{"formula": "enargite-type Cu3PS4", "case": "on the r2SCAN structure", "xc": "B3LYP", "calculated band gap [eV]": 2.64}
{"formula": "schafarzikite (FeSb2O4)", "xc": "PBE+U", "highest phonon at Γ with LO-TO splitting [cm⁻¹]": 684}
{"formula": "Bi2WO6", "sg": "Pca21", "xc": "DFT-PBE", "volume [Å³ per atom]": 14.6, "experiment": "volume 13.53 Å³/atom (296 K, diffraction)"}
{"formula": "Be3Mn4Si3O12S", "sg": "P-43n", "xc": "revTPSS", "spin moment of Mn [μB]": 3.97}
{"formula": "NaCl-type InTe", "xc": "optB88-vdW", "lattice constant a [Å]": 6.287, "experiment": "a = 6.154 Å"}
{"formula": "Zr5Ge3", "sg": "No. 193", "xc": "BLYP", "lattice constant a [Å]": 8.199, "lattice constant c [Å]": 5.716, "experiment": "a = 7.99 Å"}
{"formula": "KCu4AsS4", "sg": "P21", "xc": "DFT-PBE", "lattice constant a [Å]": 6.573, "lattice constant b [Å]": 6.459, "lattice constant c [Å]": 9.677, "cell angle β [degrees]": 103.12}
{"formula": "Sr3Cr2O8", "sg": "No. 166", "xc": "B3LYP", "calculated band gap [eV]": 2.49}
{"formula": "K3SmAs2S8", "sg": "No. 15", "xc": "HSEsol", "remark": "4f levels left out", "calculated band gap [eV]": 2.83, "experiment": "band gap 2.2 eV (UV/vis/NIR spectroscopy)"}
{"formula": "GdFeO3 perovskite", "xc": "B3LYP", "calculated band gap [eV]": 3.54, "experiment": "band gap 2.21 eV (powder, UV-vis absorption)"}
{"formula": "tetragonal FeTe", "sg": "No. 129", "xc": "optB88-vdW", "energy of formation [eV per atom]": -0.04}
{"formula": "Cs2Hg3I8", "sg": "No. 8", "xc": "DFT-HSE06", "remark": "it relaxed far from the starting structure", "volume [Å³ per atom]": 51.8, "experiment": "volume 45.23 Å³/atom (294 K, diffraction)"}